tetragonal Li2ZnSnTe4 (I-4) by r2SCAN+rVV10 => volume per atom 30.9 Å^3/atom
trigonal Hg20BeS21 (P3) by HSEsol => volume per atom 24.3 Å^3/atom
CsNi27Sn9Te18 (P-6m2) by r2SCAN+rVV10 => volume per atom 24.0 Å^3/atom
monoclinic Ta2Ag (C2/m) by r2SCAN => volume per atom 17.9 Å^3/atom
hexagonal Co3Ir (P63/mmc) by r2SCAN => volume per atom 11.8 Å^3/atom
cubic Sc5Ti4Pt18 (F-43m) by r2SCAN => volume per atom 16.0 Å^3/atom
monoclinic Mg4NiO5 (C2/c) by r2SCAN => volume per atom 9.5 Å^3/atom
rhombohedral Gd2V2O2Se3 (R-3m) by r2SCAN => volume per atom 18.4 Å^3/atom
rhombohedral LiTaS2 (R3m) by HSE06+D3 => volume per atom 14.6 Å^3/atom
orthorhombic BiSc2SbO8 (Imm2) by r2SCAN+rVV10 => volume per atom 12.3 Å^3/atom
monoclinic Cs2RbIn2AlSe6 (C2) by r2SCAN+rVV10 => volume per atom 32.9 Å^3/atom
monoclinic GaTaO4 (C2/m) by HSE06 => volume per atom 12.4 Å^3/atom
monoclinic Nb2CoSi2 (C2/m) by r2SCAN => volume per atom 14.2 Å^3/atom
β-Bi2O3 by r2SCAN => volume per atom 17.4 Å^3/atom [experiment: volume 16.88 Å³/atom (diffraction)]
monoclinic Hf5Nb13Sn8C12 (P2/m), spin-unpolarized by r2SCAN => volume per atom 15.2 Å^3/atom
Ca3MoO6 (R-3) by r2SCAN+rVV10 => volume per atom 13.7 Å^3/atom
orthorhombic NaGaOS (Cmcm) by r2SCAN+rVV10 => volume per atom 16.4 Å^3/atom
orthorhombic HgS (Pnma) by rev-vdW-DF2 => volume per atom 25.1 Å^3/atom [experiment: HgS (F-43m): volume 25.05 Å³/atom (diffraction)]
tetragonal ReGaAl (I4mm) by r2SCAN => volume per atom 14.4 Å^3/atom
rhombohedral LiMg2Hf4B12H (R3m) by r2SCAN => volume per atom 9.9 Å^3/atom
monoclinic Ge2P2Se6 (Pc) by HSE06+D3 => volume per atom 24.3 Å^3/atom
trigonal Ti2Ga2N (P-3m1) by r2SCAN+rVV10 => volume per atom 13.5 Å^3/atom
monoclinic Ag2CdSnSeS3 (Cm) by r2SCAN+rVV10 => volume per atom 24.9 Å^3/atom
triclinic TlFe7Mo12O48 (P1) by r2SCAN+U => volume per atom 16.6 Å^3/atom
Rh3ZnGeTe (P4/nmm) by r2SCAN => volume per atom 17.4 Å^3/atom
trigonal Mg3Al14O24 (P-3m1) by r2SCAN => volume per atom 9.4 Å^3/atom
trigonal ScTa3N4 (P-3m1) by r2SCAN => volume per atom 10.7 Å^3/atom
orthorhombic Fe2Co5Si (Pbam) by r2SCAN => volume per atom 11.0 Å^3/atom
orthorhombic CuCrHfS4 (Imma) by r2SCAN => volume per atom 18.7 Å^3/atom
tetragonal Ba6RuO8 (I4/mmm) by r2SCAN => volume per atom 18.6 Å^3/atom
orthorhombic Ni12Pd4B (Cmcm) by r2SCAN => volume per atom 11.4 Å^3/atom
monoclinic Ti3Mo3Te2Se5S5 (Cm) by r2SCAN => volume per atom 22.4 Å^3/atom